hexagonal Hf4Mo3Mn5 [P-6m2] / DFT (r2SCAN) / incompressibility: 124 GPa
Fe3Ir4Ga [P42/mmc] / DFT (r2SCAN) / formation energy: -0.27 eV/atom
cubic Mn3SiB [Pm-3m] / PBEsol+DMFT at 600 K with a fixed double counting, paramagnetic / DMFT gap in the paramagnetic phase: 0.0 eV / equal-time local moment from DMFT: 2.94 μ_B / DMFT persistent local moment: 2.46 μ_B
monoclinic Fe3SnSi [Pm] / DFT (r2SCAN) / calculated Eg: 0.00 eV
InSnTe [R-3m] / DFT (r2SCAN) / formation energy: -0.31 eV/atom
SrBiNbO5 [P21/c] / DFT (r2SCAN) / ρ: 6.84 g/cm3 / decomposition energy (negative if stable): 10 meV per atom / atomisation energy per atom: 5.68 eV/atom
monoclinic TiSn3O5 [C2/m] / r²SCAN+rVV10 / net magnetization: 0.00 μB/atom
SiBr4 [Pbcn] / hybrid DFT (HSE06) / calculated Eg: 5.39 eV
orthorhombic Fe4N [Cmce] / DFT-PBEsol / atomic volume: 10.0 Å3/atom [experiment: Fe4N (P-43m): volume = 10.89 Å³/atom (diffraction)]
trigonal Mg3Hf5B8 [P-3m1] / DFT (r2SCAN) / atomic volume: 13.0 Å3/atom
tetragonal ScSbN [I4/mmm] / r²SCAN+rVV10 / ρ: 5.35 g/cm3 / decomposition energy (negative if stable): 282 meV per atom / atomisation energy per atom: 5.16 eV/atom / Fermi-level density of states: 0.19 per eV per atom
Nb4Ga2C [Fd-3m] / PBEsol+DMFT at 600 K with a fixed double counting / magnetic-ion share of the DMFT DOS at the gap edge where that share is smaller (0 if gapless or if a wide band sets the gap): 0.00 %
monoclinic ArSe2 [P2_1] / r²SCAN+rVV10 / ρ: 3.56 g/cm3 / decomposition energy (negative if stable): 7 meV per atom / atomisation energy per atom: 1.83 eV/atom
trigonal V2Mn3Ga [P-3m1], (01-12) face / DFT (r2SCAN) / WF: 4.52 eV
orthorhombic Ca2Si, (001) face / DFT (r2SCAN) / surface formation energy: 0.74 J m⁻²
tetragonal MgB4O6F2 [P4_12_12] / r²SCAN+rVV10 / incompressibility: 101 GPa
tetragonal ordered TlSe0.5S0.5 [P4/mbm], (210) face / r²SCAN+rVV10 / surface formation energy: 0.39 J m⁻²
tetragonal Sr2ZnN2 [I4/mmm] / DFT (r2SCAN) / ρ: 4.70 g/cm3 / atomisation energy per atom: 3.64 eV/atom
MnScTiO5 [Pbca] / r²SCAN+U / formation energy: -3.09 eV/atom
orthorhombic ZnRh2O5 [Cmcm] / DFT (r2SCAN) / formation energy: -0.92 eV/atom
rhombohedral Mg2NBr [R-3m] / DFT (r2SCAN) / atomic volume: 15.2 Å3/atom
trigonal Mn2Fe2GaGe [P3m1], (0001) face / DFT (r2SCAN) / surface formation energy: 1.32 J m⁻²
monoclinic Co2Sc2Se5 [C2/m] / r²SCAN+rVV10 / ρ: 4.92 g/cm3 / decomposition energy (negative if stable): 77 meV per atom / atomisation energy per atom: 4.70 eV/atom
orthorhombic Al5BiP4 [Cmc2_1] / r²SCAN+rVV10 / calculated direct gap Eg^dir: 1.78 eV